Computed values

According to HSE12+SOC, LaLu5WO12 [No. 1] has a calculated smallest valence-to-conduction band gap at the same k-point of 4.748 eV.

According to LDA, wurtzite GaP (+1.2% biaxial strain in the (10-10) plane) has a calculated smallest valence-to-conduction band gap at the same k-point of 1.247 eV. In experiments on GaP (P63mc), the band gap is 2.19 eV (nanostructure, film, 10 K, photoluminescence excitation).